| formula | space group | system | functional | remark | result | experiment |
|---|---|---|---|---|---|---|
| potassium chloride (KCl) | - | - | RPBE | without LO-TO splitting | ω_max(Γ) 105 1/cm | highest zone-centre phonon = 145.4 cm⁻¹ |
| InGaN2 | P-4m2 | +2% uniaxial strain along [100] | GGA-PBEsol | - | calculated energy band gap 0.24 eV | In0.5Ga0.5N (alloy, wurtzite, P63mc): band gap = 1.75 eV (film, 295 K, optical absorption) |
| monoclinic Bi4Te3SSe2 | Pm | uniaxial [001] strain of -3% | PBE+D3(BJ) | - | a 7.397 angstrom; b lattice parameter 4.297 angstrom; c 9.752 angstrom; density ρ 7.785 g/cm³; mean nearest-neighbour (NN) spacing 2.914 angstrom; d_min(Bi–first shell) 2.733 angstrom | - |
| tetragonal thallium gallium telluride (TlGaTe2) | I4/mcm | - | r²SCAN | - | calculated min. direct gap 0.881 eV | - |
| TaV2C3 | P-6m2 | on the lattice of TaNb2C3 | GGA-PBEsol | - | mean nearest-neighbour (NN) spacing 2.107 angstrom; average V-site bond length (5 nearest neighbors) 2.145 angstrom | - |
| orthorhombic BaSrSnTiO6 | Pmm2 | - | SevenNet-l3i5 (machine-learned potential) | - | shear modulus (VRH average) 81.57 GPa; aggregate Young's modulus Y (VRH) 203.2 GPa; Hill-averaged Poisson ratio 0.245; polycrystalline longitudinal sound velocity 6.378 km s⁻¹; S-wave velocity of the polycrystalline material 3.705 km s⁻¹; Debye temperature ΘD from the average sound velocity 512.5 K | - |
| cubic strontium zirconate | Pm-3m | - | GGA-PBEsol | - | cell volume per atom 14.1 Å³ per atom | SrZrO3 (Pnma): volume = 13.79 Å³/atom (diffraction) |
| rhombohedral Cd2Zn3S4Se | R3m | - | GGA-PBEsol | - | ΔEf -0.69 eV/atom | - |
| Be2Cd3S4Te | I-4m2 | - | r²SCAN | - | ΔEf -0.76 eV/atom | - |
| WMoRu6 | P-6m2 | +3% biaxial strain in the (0001) plane | PET-OMat-S (machine-learned potential) | - | cell volume per atom 14.9 Å³ per atom | - |
| cubic carbon (C) | Fd-3m | - | PBE0 | - | calculated min. direct gap 7.727 eV | smallest direct gap = 7.3 eV (diamond, 298 K) |
| rhombohedral Pb2SnTiO6 | R3m | - | WC | - | CBM effective mass 0.35 m₀ | - |
| tetragonal cesium perrhenate | I41/amd | - | DFT-LDA | doubtful: it includes the strain energy of another functional's geometry | ΔEf -2.16 eV/atom | CsReO4 (Pnma): formation enthalpy = -1076 kJ/mol (298 K) |
| monoclinic Pb4S2SeTe | Pm | +1.5% equibiaxial strain in (100) | DFT-LDA | - | cell volume per atom 27.9 Å³ per atom | - |
| SrCaTiSnO6 | Pmm2 | - | r²SCAN | - | calculated min. direct gap 3.839 eV | - |
| orthorhombic Ge7C | Amm2 | - | GGA-PBEsol | without LO-TO splitting | ω_max(Γ) 541 1/cm | - |
| rhombohedral LaBiFe2O6 | R32 | - | GGA-PBEsol | - | magnetic moment 0.61 μB/atom | - |
| monoclinic AlIn2GaN2As2 | P2 | uniaxial [010] strain of -1.6% | MACE-MPA-0 (machine-learned potential) | - | cell volume per atom 18.8 Å³ per atom | - |
| HfVN2 | P-6m2 | - | GGA-PBEsol | - | density ρ 10.72 g/cm³; mean nearest-neighbour (NN) spacing 2.128 angstrom; a 2.943 angstrom; c 5.316 angstrom; average V-site bond length (6 nearest neighbors) 2.098 angstrom | - |
| orthorhombic ZrMnSn2 | Pmm2 | AFM, alternating (100) planes | GGA-PBEsol | - | magnetic moment 0.00 μB/atom | - |
| β-K2CO3 | C2/c | - | PBEsol+D3(BJ) | - | CBM effective mass 0.58 m₀ | - |
| rocksalt barium sulfide | - | - | rSCAN | - | B0 44 GPa | bulk modulus = 55.1 GPa (powder, isothermal, pressure derivative assumed 5.5, static compression) |
| monoclinic Ag3Cu3AlSn | Pm | - | MACE-MPA-0 (machine-learned potential) | - | ΔEf 0.01 eV/atom | - |
| TlSe | P63/mmc | +0.5% biaxial strain in the (0001) plane | PET-OMAD-S (machine-learned potential) | - | strain energy 0.323 meV atom⁻¹; average in-plane normal stress (+ tensile, − compressive) 0.318 GPa | - |
| tetragonal InSc2GaN4 | I-4m2 | +4.5% [100]/[001] shear strain | GGA-PBE | - | calculated min. direct gap 1.530 eV | - |
| monoclinic CrTiCN | Cm | -0.75% equibiaxial strain in (001) | r²SCAN+rVV10 | - | magnetic moment 0.00 μB/atom | - |
| monoclinic W4SSe7 | Pm | +1.2% [010]/[001] shear strain | PBE+D3(BJ) | - | hole effective mass mh* harmonically averaged over directions 0.809 m₀; strain energy 0.200 meV atom⁻¹; shear stress 0.278 GPa | - |
| trigonal TaW3Mo2N6 | P3m1 | under biaxial strain of +1.6% in the (0001) plane, other dimensions fixed | GGA-PBEsol | - | calculated energy band gap 0.00 eV | - |
| Y2LuMn3O9 | P63cm | - | PBE+U | - | largest local spin magnetic moment μ_spin 3.850 Bohr magnetons | - |
| tetragonal K2SrH2Br2 | P4/mmm | pressure: 2 GPa | DFT-LDA | - | calculated min. direct gap 2.524 eV | - |
| bcc antimony | - | - | SevenNet-0 (machine-learned potential) | - | cell volume per atom 27.1 Å³ per atom | Sb (R-3m): volume = 30.20 Å³/atom (diffraction) |
| triclinic ScAlGa6O12 | P1 | +1.5% equibiaxial strain in (001) | PET-MAD-S 1.6 (machine-learned potential) | - | cell volume per atom 10.9 Å³ per atom | - |